Simulation summary

B3LYP gives anatase titanium dioxide (+1.6% (100) biaxial strain) a calculated minimum direct band gap of 4.109 eV. In experiments on unstrained TiO2 (anatase, I41/amd), the smallest direct gap is 3.98 eV (experiment quoted from earlier work).

HSE06@PBE predicts that Mo2STe3 (P3m1) has a calculated minimum direct band gap of 1.019 eV.